Simulation summary

With HSE06, we obtain for monoclinic indium orthotantalate a single-crystal elastic constant C33 of 320 GPa, a single-crystal elastic constant C44 of 81.8 GPa and a single-crystal elastic constant C66 of 74.2 GPa.
Calculations on monoclinic lanthanum orthophosphate with r²SCANh yield a single-crystal elastic constant C33 of 188 GPa, a single-crystal elastic constant C44 of 48.1 GPa and a single-crystal elastic constant C66 of 48.4 GPa.
Calculations on YCu2 (Imma) with LDA yield a single-crystal elastic constant C33 of 147 GPa, a single-crystal elastic constant C44 of 16.4 GPa and a single-crystal elastic constant C66 of 18.0 GPa.
Calculations on Cs2W3O9(TeO3) (P63) with r²SCAN+D4 yield a single-crystal elastic constant C33 of 53.9 GPa, a single-crystal elastic constant C44 of 21.6 GPa and a single-crystal elastic constant C66 of 48.8 GPa.
With rVV10, we obtain for O'3-sodium nickelate a single-crystal elastic constant C33 of 189 GPa, a single-crystal elastic constant C44 of 64.5 GPa and a single-crystal elastic constant C66 of 76.7 GPa.
With r²SCAN, we obtain for L12 AuCu3 (Pm-3m) a single-crystal elastic constant C33 of 201 GPa, a single-crystal elastic constant C44 of 74.0 GPa and a single-crystal elastic constant C66 of 74.0 GPa. In experiments on it, the C44 is 66.3 GPa (fcc, single crystal, ordered).
Calculations on NaLiHSiB3O8 (P21/c) with r²SCAN+D3 yield a single-crystal elastic constant C33 of 131 GPa, a single-crystal elastic constant C44 of 35.2 GPa and a single-crystal elastic constant C66 of 31.0 GPa.
Calculations on PbBrF (P4/nmm) with GGA-PBEsol yield a single-crystal elastic constant C33 of 45.4 GPa, a single-crystal elastic constant C44 of 20.8 GPa and a single-crystal elastic constant C66 of 31.2 GPa.
With rev-vdW-DF2, we obtain for double hexagonal close-packed lanthanum metal a single-crystal elastic constant C33 of 58.3 GPa, a single-crystal elastic constant C44 of 15.5 GPa and a single-crystal elastic constant C66 of 16.8 GPa.
With PBE+D3, we obtain for rock-salt BaS (Fm-3m) a single-crystal elastic constant C33 of 102 GPa, a single-crystal elastic constant C44 of 17.7 GPa and a single-crystal elastic constant C66 of 17.7 GPa.
With BLYP, we obtain for filled skutterudite CeOs4P12 a single-crystal elastic constant C33 of 294 GPa, a single-crystal elastic constant C44 of 109 GPa and a single-crystal elastic constant C66 of 109 GPa.
Calculations on cubic strontium titanium oxide (Pm-3m) with rVV10 yield a single-crystal elastic constant C33 of 319 GPa, a single-crystal elastic constant C44 of 110 GPa and a single-crystal elastic constant C66 of 110 GPa. Measurements on it find a C44 of 123 GPa (cubic, single crystal).
With r²SCAN+D4, we obtain for MgCu2-type Al2Gd a single-crystal elastic constant C33 of 182 GPa, a single-crystal elastic constant C44 of 68.3 GPa and a single-crystal elastic constant C66 of 68.3 GPa. Experimentally, Al2Gd (Fd-3m) has a C44 of 64.61 GPa (4 K, measured elastic constants).
With OFR2, we obtain for rock-salt AgBr (Fm-3m) a single-crystal elastic constant C33 of 74.0 GPa, a single-crystal elastic constant C44 of 6.5 GPa and a single-crystal elastic constant C66 of 6.5 GPa. In the lab, it shows a C44 of 7.28 GPa (rock salt, single crystal).
Calculations on fcc elemental silver with RPBE yield a single-crystal elastic constant C33 of 91.6 GPa, a single-crystal elastic constant C44 of 35.2 GPa and a single-crystal elastic constant C66 of 35.2 GPa. In the lab, it shows a C44 of 46.1 GPa (A1, single crystal, 298 K, adiabatic).
Calculations on tetragonal cerium orthovanadate (I4_1/amd) with rev-vdW-DF2 yield a single-crystal elastic constant C33 of 283 GPa, a single-crystal elastic constant C44 of 39.4 GPa and a single-crystal elastic constant C66 of 10.9 GPa.
With vdW-DF3-opt2, we obtain for rock-salt CsF (Fm-3m) a single-crystal elastic constant C33 of 55.0 GPa, a single-crystal elastic constant C44 of 6.9 GPa and a single-crystal elastic constant C66 of 6.9 GPa. When CsF (Fm-3m) is measured, the C44 is 7.75 GPa (300 K).
Calculations on antifluorite diberyllium boride with LDA yield a single-crystal elastic constant C33 of 277 GPa, a single-crystal elastic constant C44 of 143 GPa and a single-crystal elastic constant C66 of 143 GPa.
Calculations on titanium tin carbide MAX phase (P6_3/mmc) with vdW-DF3-opt2 yield a single-crystal elastic constant C33 of 271 GPa, a single-crystal elastic constant C44 of 101 GPa and a single-crystal elastic constant C66 of 92.6 GPa.
Calculations on platinum (Fm-3m) with AM05 yield a single-crystal elastic constant C33 of 360 GPa, a single-crystal elastic constant C44 of 76.6 GPa and a single-crystal elastic constant C66 of 76.6 GPa. In experiments on it, the C44 is 76.5 GPa (fcc).
With revPBE, we obtain for colquiriite-type lithium strontium aluminum fluoride a single-crystal elastic constant C33 of 88.2 GPa, a single-crystal elastic constant C44 of 34.9 GPa and a single-crystal elastic constant C66 of 28.4 GPa.
Calculations on lutetium nickel borocarbide (I4/mmm) with r²SCAN+D3 yield a single-crystal elastic constant C33 of 343 GPa, a single-crystal elastic constant C44 of 63.1 GPa and a single-crystal elastic constant C66 of 162 GPa. Experimentally, it has a C33 of 306.8 GPa (77 K, ultrasonic phase method), a C44 of 59.7 GPa (77 K, ultrasonic phase method) and a C66 of 157.1 GPa (77 K, ultrasonic phase method).
Calculations on cubic cesium lead trichloride with MS2 yield a single-crystal elastic constant C33 of 57.4 GPa, a single-crystal elastic constant C44 of 5.4 GPa and a single-crystal elastic constant C66 of 5.4 GPa. In the lab, CsPbCl3 (Pm-3m) shows a C44 of 5.04 GPa (by ultrasound).
With revPBE+D3, we obtain for rock-salt EuTe (Fm-3m) a single-crystal elastic constant C33 of 113 GPa, a single-crystal elastic constant C44 of 14.9 GPa and a single-crystal elastic constant C66 of 14.9 GPa. Experiment gives EuTe (Fm-3m) a C44 of 16.3 GPa (77.6 K).